{"compound": "Ni₃AuC", "space_group": "Pm3̄m, no. 221", "method": "SOGGA", "volume [Å³ per atom]": 10.8}
{"compound": "KSbI₄", "space_group": "C2/m, no. 12", "system": "+0.75% biaxial strain in the (100) plane", "method": "HSE06+D3", "volume [Å³ per atom]": 44.7}
{"compound": "C₈H₂₀Cu₂I₂N₄S₄", "space_group": "P1̄, no. 2", "system": "+0.75% biaxial strain in the (010) plane", "method": "HSE06+D3", "volume [Å³ per atom]": 12.5, "expt.": "unstrained C8H20Cu2I2N4S4 (P-1): volume = 12.75 Å³/atom (296 K, diffraction)"}
{"compound": "InAl3As4", "space_group": "Amm2", "method": "PET-OMat-S+D3(BJ) (machine-learned potential)", "volume [Å³ per atom]": 24.1}
{"compound": "PtAgF₆", "space_group": "R3̄, no. 148", "system": "at 4 GPa", "method": "r2SCAN", "volume [Å³ per atom]": 12.6}
{"compound": "Li₉BiSb₂", "space_group": "Immm, no. 71", "system": "-1.5% biaxial strain in the (001) plane", "method": "SevenNet-l3i5 (machine-learned potential)", "volume [Å³ per atom]": 17.7}
{"compound": "Zr₂Sn₂S₇Se", "space_group": "P3m1, no. 156", "method": "r2SCAN+D3(BJ)", "volume [Å³ per atom]": 23.3}
{"compound": "MnNi₂Mg₃", "space_group": "P4/mmm, no. 123", "method": "r2SCAN", "remark": "not the ground state", "volume [Å³ per atom]": 15.3}
{"compound": "Rb₂CaMgBi₂", "space_group": "P4̄m2, no. 115", "method": "LDA", "volume [Å³ per atom]": 36.1}
{"compound": "C8H9NOS", "space_group": "P-1", "system": "at 1.5 GPa", "method": "r2SCAN+D3(BJ)", "volume [Å³ per atom]": 8.8, "expt.": "C8H9NOS (P-1) at ambient pressure: volume = 10.35 Å³/atom (223 K, diffraction)"}
{"compound": "Zn3N2", "space_group": "Fmmm", "system": "-1.2% uniaxial strain along [001]", "method": "PET-MAD-S 1.6 (machine-learned potential)", "volume [Å³ per atom]": 11.5}
{"compound": "Ca2TeF2", "space_group": "P-3m1", "method": "SevenNet-l3i5 (machine-learned potential)", "volume [Å³ per atom]": 21.9}
{"compound": "Sc₂AuGa₃", "space_group": "P3m1, no. 156", "method": "r2SCAN", "volume [Å³ per atom]": 18.4}
{"compound": "AgCuZnSiSe₄", "space_group": "I4̄, no. 82", "method": "optPBE-vdW", "volume [Å³ per atom]": 23.8}
{"compound": "Hf₃Ta₃Si₄", "space_group": "Amm2, no. 38", "system": "-2% uniaxial strain along [100]", "method": "PBEsol", "volume [Å³ per atom]": 16.4}
{"compound": "NaCN", "space_group": "Cc, no. 9", "system": "at 0.5 GPa", "method": "r2SCAN", "volume [Å³ per atom]": 15.9}
{"compound": "In₂Ga₄AlAs₇", "space_group": "R3m, no. 160", "method": "PBEsol", "volume [Å³ per atom]": 24.3}
{"compound": "W2Pt4CuNi", "space_group": "P4/nmm", "method": "PBEsol", "volume [Å³ per atom]": 14.0}
{"compound": "Pt2CoRu5Al8", "space_group": "I4/mmm", "system": "+2% biaxial strain in the (100) plane", "method": "r2SCAN", "volume [Å³ per atom]": 13.6}
{"compound": "SnGe2SeTe2", "space_group": "Cm", "method": "r2SCAN", "volume [Å³ per atom]": 28.3}
{"compound": "Mo₅Ge₃", "space_group": "I4/mcm, no. 140", "system": "-1.5% uniaxial strain along [110]", "method": "r2SCAN", "volume [Å³ per atom]": 14.9}
{"compound": "MoTeSe", "space_group": "Pmn2₁, no. 31", "method": "PET-OMat-S (machine-learned potential)", "volume [Å³ per atom]": 21.8}
{"compound": "PbZnTe₂", "space_group": "R3̄m, no. 166", "system": "at 1.5 GPa", "method": "PET-OMat-S (machine-learned potential)", "volume [Å³ per atom]": 28.4}
{"compound": "Ba₂ZnSeO₆", "space_group": "Fm3̄m, no. 225", "system": "+2.4% uniaxial strain along [001]", "method": "PBEsol", "volume [Å³ per atom]": 12.7}